{"compound": "Cd3SeTe2", "space_group": "I-4m2", "system": "uniaxially strained by -2.4% along [100]", "method": "bond-order (force field)", "average volume per atom [Å3/atom]": 31.4}
{"compound": "GaLi3K2O4", "space_group": "P2_1/c", "system": "under biaxial strain of -1.6% in the (001) plane", "method": "PBE", "average volume per atom [Å3/atom]": 12.5}
{"compound": "Ti2ZrPb3O9", "space_group": "Cmmm", "method": "MACE-MPA-0 (machine-learned potential)", "average volume per atom [Å3/atom]": 13.4}
{"compound": "SnSi5Ge6", "space_group": "Cm", "system": "uniaxially strained by -2.4% along [100]", "method": "PBE", "average volume per atom [Å3/atom]": 22.9}
{"compound": "SnZrPbSrO6", "space_group": "I-4", "method": "PBEsol", "average volume per atom [Å3/atom]": 13.6}
{"compound": "Pd", "space_group": "Fm-3m", "system": "pressurized to 3 GPa", "method": "MEAM (force field)", "average volume per atom [Å3/atom]": 14.5, "measured": "Pd (Fm-3m) at ambient pressure: volume = 14.75 Å³/atom (diffraction)"}
{"compound": "VTa3Ti4C8", "space_group": "C2/m", "system": "uniaxially strained by -1.2% along [001]", "method": "PBE", "average volume per atom [Å3/atom]": 10.4}
{"compound": "Mo3Fe5", "space_group": "Im-3m", "system": "under biaxial strain of +1.2% in the (111) plane", "method": "PBE", "average volume per atom [Å3/atom]": 13.3}
{"compound": "MoNbSSe3", "space_group": "P3m1", "system": "under biaxial strain of +0.5% in the (0001) plane", "method": "GFN1-xTB (tight binding)", "remark": "doubtful: it relaxed to a cell whose proportions differ from the given one's by over 8%", "average volume per atom [Å3/atom]": 18.4}
{"compound": "ordered AlSb0.25P0.25As0.5", "space_group": "Pm", "system": "under biaxial strain of -1% in the (001) plane", "method": "PBE", "average volume per atom [Å3/atom]": 24.0}
{"compound": "GaBAsSb", "space_group": "R3m", "method": "PET-OMat-S (machine-learned potential)", "average volume per atom [Å3/atom]": 20.5}
{"compound": "AlInYN3", "space_group": "I4mm", "method": "PET-OMat-S (machine-learned potential)", "average volume per atom [Å3/atom]": 12.4}
{"compound": "cubic NbC", "method": "BLYP", "average volume per atom [Å3/atom]": 11.7, "measured": "volume = 11.16 Å³/atom (diffraction)"}
{"compound": "4H-SiC", "space_group": "P6_3mc", "method": "LDA", "average volume per atom [Å3/atom]": 10.1, "measured": "SiC (24-layer polytype, R3m): volume = 10.37 Å³/atom (diffraction)"}
{"compound": "B2NSb", "space_group": "P-6m2", "method": "rVV10", "average volume per atom [Å3/atom]": 16.3}
{"compound": "Sn5CdMg2O8", "space_group": "Pm", "system": "pressurized to 6 GPa", "method": "PBE+D3(BJ)", "average volume per atom [Å3/atom]": 15.0}